Within LAK, Au₃Pd (space group Pmmn, #59) (on the lattice of Au3In) is found to have a calculated Eg of 0.0 eV.
Within WC, a sheet of SnSe (+2% biaxial strain in its plane) is found to have a calculated minimum direct energy gap of 0.922 eV.
KInS₂ (space group I4̄2d, #122) was studied in DFT-PBEsol, where its V/N equals 28 Å³ per atom. In experiments on KInS2 (C2/c), the volume is 27.91 Å³/atom (diffraction).
Sc₃Ta₃Bi₂ (space group Amm2, #38) (at 2 GPa) was studied in DFT-PBEsol, where its electronic DOS in a window of about ±0.2 eV centered on the Fermi energy equals 0.983 states/eV per atom.
Al₂AgCu (space group P6̄m2, #187) (on the lattice of Co2AgCu) was studied in DFT-PBEsol, where its calculated Eg equals 0.0 eV.
Within MACE-MPA-0+D3(BJ) (machine-learned potential), SnMoS4 (space group P-6m2) is found to have a bulk modulus B0 of 59 GPa.
Within vdW-DF-cx, ordered Cd₀.₆₂₅Hg₀.₃₇₅Te (space group Pm, #6) (Pm order with 50% unlike pairs) (remark: doubtful: it includes the strain energy of another functional's geometry) is found to have a formation energy from the elements of -0.2 eV per atom.
ordered Cd₀.₂Mg₀.₈S (space group R3m, #160) was studied in DFT-PBEsol, where its V/N equals 23 Å³ per atom.
Within TPSS, a sheet of La₂GeBr₂ (+1.6% biaxial strain in its plane) is found to have a strain energy Es of 0.389 meV/atom and a mean in-plane stress (σxx + σyy)/2 (negative in compression) of 1.131 N/m.
Within DFT-PBEsol, HfSn₃S₈ (space group R3̄m, #166) (+0.5% biaxial strain in the (0001) plane) is found to have an electron effective mass of 0.42 m_0.
Within DFT (r2SCAN), BaSr₂Hf₃O₉ (space group P4/mmm, #123) is found to have an electron effective mass of 0.49 m_0.
2H-AlP was studied in DFT-PBEsol, where its lowest zone-center optical phonon frequency (negative if imaginary) equals 97.84 cm⁻¹ and its mean high-frequency relative permittivity equals 8.409. Measurements on AlP (F-43m) find an electronic permittivity of 7.54.